crystal; space group; case; observed; theory; remark; result
Cu; Fm-3m; -; shear modulus 44 GPa (fcc), Young's modulus 120 GPa (fcc), C11 170 GPa (single crystal, 300 K, ultrasonic pulse-echo), C12 121.4 GPa (A1, single crystal, 298 K, adiabatic), C44 75 GPa (cubic, single crystal, 298 K), Poisson's ratio 0.34 (fcc, 293 K); GFN1-xTB (tight binding); -; "G_VRH 19.02 GPa; Hill Young's modulus EH 52.45 GPa; C11 87.64 GPa; C12 64.15 GPa; C44 26.28 GPa; Poisson's ratio νH in the Hill approximation 0.379"
AgSbCl₄; No. 12; +1% biaxial strain in the (100) plane; -; vdW-DF-cx; -; computed direct gap Eg,dir 1.458 eV
HfPt₂Se₆; No. 164; +0.5% uniaxial strain along [1-100]; -; rSCAN; -; density of electronic states g(E) within roughly 0.2 eV on either side of the Fermi level 0.103 states/eV per atom
B3 AlAs; -; +2% biaxial strain in the (111) plane, other dimensions held; unstrained AlAs (F-43m): smallest direct gap 3.0 eV (approximate); GW (G₀W₀@PBE); -; computed direct gap Eg,dir 2.274 eV
InAl₂N₃; No. 71; -; -; DFT (PBEsol); doubtful; static relative permittivity 118.8
TaSbS₅; No. 6; -; -; r2SCAN+rVV10; doubtful: it includes the strain energy of another functional's geometry; enthalpy of formation -0.47 eV atom⁻¹
WMoN₂; No. 156; -; -; DFT (PBEsol); -; "unit-cell parameter a 2.906 Å; lattice constant c 6.321 Å; volumetric mass density 11.06 g/cm³; mean distance to the closest neighbouring atom 1.980 Å"
CoMn₃Te₄; No. 12; -; -; DFT (PBE); -; mean Co-site bond distance (CN = 8) 2.793 Å
PdNi₃Ge₂Si₂; No. 6; -; -; MACE-MPA-0 (machine-learned potential); -; V/N 13.5 Å3/atom
SbBN₂; No. 189; -; -; DFT-LDA; -; computed bandgap energy 0.00 eV
FePS3; C2/m; -; -; HSEsol; not the ground state; computed bandgap energy 2.57 eV
4H-SiC; No. 186; started as P63mc; bulk modulus 220 GPa (4H, 300 K, adiabatic, from measured elastic constants); Vashishta (force field); -; compression modulus 231 GPa